Simulation summary

Formula & Space group & System & Theory & Remark & Result & experiment \\
\hline
Li2CaSi & Pm-3m, No. 221 & - & PBE & - & calculated band gap 0.00 eV & - \\
In4AlP3As2 & R3m, No. 160 & - & PET-OMat-S (machine-learned potential) & - & single-crystal elastic constant C44 26.76 GPa & - \\
LuKTe2 & I4/mcm, No. 140 & - & PBEsol & - & mean atomic volume 34.6 A^3/atom & - \\
Al2AsBi & P3m1 & on the lattice of Al2AsSb & PBE0 & - & calculated minimum vertical band gap 1.026 eV & - \\
In2Ga2SSe3 & P3m1, No. 156 & (0001) biaxial strain, ε = -1% & PBE+D3(BJ) & - & hole effective mass (harmonic mean over directions) 0.373 m₀; E_strained − E_unstrained 1.679 meV atom⁻¹; half-trace of the in-plane stress tensor (compression negative) -0.951 GPa & - \\
ordered Zr0.25Ti0.75O2 & Cm, No. 8 & (100) biaxial strain, ε = -1% & GFN1-xTB (tight binding) & - & calculated band gap 2.03 eV & - \\
MgZnW2O8 & P2, No. 3 & -0.5% [001] uniaxial strain & PBEsol & - & unit-cell parameter a 4.691 Å; b 5.707 Å; c 4.905 Å; mass per unit volume 7.402 g/cc; mean NN distance 1.880 Å; shortest Mg–X distance (X in the first shell) 2.058 Å & - \\
MnZnTe2 & P-3m1, No. 164 & - & r2SCAN & not the ground state & calculated band gap 0.00 eV & MnZnTe2 (alloy, F-43m): optical gap = 2.0 eV (UV-vis-NIR absorption edge) \\
AlBN2 & R3m, No. 160 & +1% strain along the [0001] axis, no transverse cell relaxation & LDA & - & electron band mass 0.42 m₀ & - \\
FeInF5 & Cmcm, No. 63 & - & r2SCAN & - & magnetization M 0.00 Bohr magnetons per atom & - \\
MgZn7S6Se2 & P3m1, No. 156 & - & PBEsol & - & formation energy from the elements -0.84 eV per atom & - \\
CoOCl & - & atomically thin sheet & rSCAN & - & calculated band gap 0.67 eV & - \\
ordered Na0.4Li0.6F & I4/mmm, No. 139 & (001) biaxial strain, ε = -3% & PW91 & - & calculated minimum vertical band gap 7.449 eV & - \\
AgCuAu & I4mm, No. 107 & - & PET-OMAD-S (machine-learned potential) & - & formation energy from the elements 0.00 eV per atom & - \\
TiRuIr2O8 & Cmm2, No. 35 & +0.8% [010] uniaxial strain & PBE & - & maximum distance from O to its first-shell neighbors 2.047 Å; average Poisson strain -0.147 % & - \\
HfMoN2 & P-6m2, No. 187 & - & optB88-vdW & - & formation energy from the elements -1.29 eV per atom & - \\
Ca6BiSiN2 & Fm-3m, No. 225 & - & MACE-MPA-0 (machine-learned potential) & - & bulk modulus K 47 GPa & - \\
Ca3In2As4 & Pnnm, No. 58 & - & PBEsol & - & mean atomic volume 25.1 A^3/atom & - \\
hcp In & P63/mmc, No. 194 & - & SCAN & - & density of states within about 0.2 eV of the Fermi energy 0.453 states/eV per atom; avg. Fermi velocity v_F 14.01 10⁵ m/s & - \\
CaCu2O2 & I41/amd, No. 141 & at a pressure of 5 GPa & PBE & - & unit-cell parameter a 5.172 Å; c 9.571 Å; mass per unit volume 5.167 g/cc; mean NN distance 1.936 Å; shortest Cu–X distance (X in the first shell) 1.856 Å; maximum distance from Cu to its first-shell neighbors 1.856 Å & - \\
GeSiO3 & Amm2 & - & PBEsol & - & mean atomic volume 11.6 A^3/atom & - \\
CoAg & P-6m2, No. 187 & AFM, alternating (0001) planes & PBEsol & - & magnetization M 0.00 Bohr magnetons per atom & - \\
gamma-MgH2 & - & (001) biaxial strain, ε = +2% & PBEsol & - & mean atomic volume 10.1 A^3/atom & unstrained MgH2 (P42/mnm): volume = 10.27 Å³/atom (diffraction) \\
Sn9Si7 & Cmm2 & +0.8% biaxial strain in the (001) plane & MACE-MPA-0 (machine-learned potential) & - & mean atomic volume 28.4 A^3/atom & - \\
LaScO3 & C2/m & at 3 GPa & PBE & - & unit-cell parameter a 13.13 Å; b 3.768 Å; c 6.295 Å; mass per unit volume 5.498 g/cc; mean NN distance 2.163 Å; shortest O–X distance (X in the first shell) 1.970 Å & LaScO3 (perovskite, Pnma) at ambient pressure: density = 5.786 g/cm³ (from unit-cell volume) \\
Ti & Im-3m & - & PBEsol & - & mean atomic volume 16.5 A^3/atom & volume = 17.68 Å³/atom (298 K, diffraction) \\
ordered Sc0.5In0.5N & R-3m, No. 166 & (0001) biaxial strain, ε_∥ = +2%, ε_⊥ = 0 & PBE & - & half-trace of the in-plane stress tensor (compression negative) 8.371 GPa & - \\
wurtzite MgTe & - & (10-10) biaxial strain, ε = -3% & PET-MAD-S 1.6 (machine-learned potential) & - & mean atomic volume 32.8 A^3/atom & unstrained MgTe (P63mc): volume = 32.42 Å³/atom (diffraction) \\
KLaHf2O6 & Amm2, No. 38 & - & r2SCAN & - & hole effective mass (harmonic mean over directions) 1.369 m₀ & - \\
WMoN2 & P-6m2 & -1% biaxial strain in the (0001) plane & PBE & - & density of states within about 0.2 eV of the Fermi energy 0.564 states/eV per atom; avg. Fermi velocity v_F 6.165 10⁵ m/s; E_strained − E_unstrained 4.172 meV atom⁻¹; half-trace of the in-plane stress tensor (compression negative) -6.471 GPa & - \\
BiInSe3 & - & atomically thin sheet & PBE & doubtful & E_vac − E_CBM 5.03 eV & - \\
Ti3Mo3C2P4 & P-3m1, No. 164 & - & vdW-DF-C09 & - & calculated band gap 0.00 eV & - \\